Simulation summary

Zn2SnSe4 (zinc tin selenide) in I-42m / PET-OMat-S (machine-learned potential) / volume 27 Å3/atom
chalcopyrite AuInTe2 / r2SCAN / volume 33 Å3/atom
Hf2ZrTiO8 (hafnium zirconium titanium oxide) in Cmm2, -1.2% biaxial strain in the (001) plane / r2SCAN / volume 12 Å3/atom
HfSeH2 in R3m / vdW-DF3-opt1 / volume 12 Å3/atom
ScPdAuZn in F-43m / MACE-MPA-0 (machine-learned potential) / volume 17 Å3/atom
Na2SrPbBr6 in R3 / MACE-MPA-0 (machine-learned potential) / volume 35 Å3/atom
zinc-blende MgSe in F-43m, -1.2% biaxial strain in the (111) plane / r2SCAN / volume 26 Å3/atom
Mg7S2Se2Te3 in C2/m / MACE-MPA-0 (machine-learned potential) / volume 22 Å3/atom
CuCoPd2As2 in P-4m2 / PET-OMat-S (machine-learned potential) / volume 15 Å3/atom
Y4Zr2CN5 in C2/m / HSE06 / volume 14 Å3/atom
intermetallic Sr5EuMg2Ag4 in I4/mmm / PBEsol / volume 30 Å3/atom
In3Al2AsSb4 in R3m / LDA / volume 30 Å3/atom
Nb5Mo in Cmmm / LDA / volume 17 Å3/atom
intermetallic TaAlAg4 in F-43m / PBEsol / volume 17 Å3/atom
SrGe2 in I41/amd / PBEsol / volume 25 Å3/atom; vs experiment: SrGe2 (P-3m1): volume 25.11 Å³/atom (diffraction)
full-Heusler Fe2GaV / HSE06 / volume 11 Å3/atom
TeO2 in C2, -1.5% biaxial strain in the (100) plane / r2SCAN+SOC / volume 16 Å3/atom; vs experiment: unstrained TeO2 (P41212): volume 14.70 Å³/atom (diffraction)
Ga4N3Sb in Pm / HSE06 / volume 16 Å3/atom
PbB2GeO6 in R-3 / TM / volume 11 Å3/atom
LaZn2Ge2 (lanthanum zinc germanide) in P-3m1 / r2SCAN+SOC / volume 22 Å3/atom
2H-WSe2 / HSE06+D3 / volume 20 Å3/atom; vs experiment: volume 20.26 Å³/atom (diffraction)
Ir2Ni4In2BC in I4/mmm / HISS / volume 12 Å3/atom
NaLiCuPS4 in I-4 / PBEsol / volume 19 Å3/atom
Ti2Se3 (titanium selenide) in R-3c, -0.5% biaxial strain in the (0001) plane / MACE-MPA-0 (machine-learned potential) / volume 21 Å3/atom
intermetallic HgSn in Pm-3m / r2SCAN+rVV10 / volume 25 Å3/atom
MgCd3Hg2S6 in P3m1, -0.8% uniaxial strain along [11-20] / BEEF-vdW / volume 26 Å3/atom
La2NiP2 (lanthanum nickel phosphide) in I4/mmm, -1.5% biaxial strain in the (100) plane / HSE06 / volume 24 Å3/atom
Ta2GaC MAX phase in P63/mmc, +2.4% uniaxial strain along [1-100] / PBEsol / volume 14 Å3/atom
intermetallic CoNiIn2 in P4/mmm / PBEsol / volume 15 Å3/atom
L12 TiAl3 in Pm-3m / r2SCAN / volume 15 Å3/atom
BaAuO2 (barium gold oxide) in C2/m / PET-OMAD-S (machine-learned potential) / volume 18 Å3/atom
Zr4CN in Cmmm, -1% biaxial strain in the (010) plane / optB86b-vdW / volume 16 Å3/atom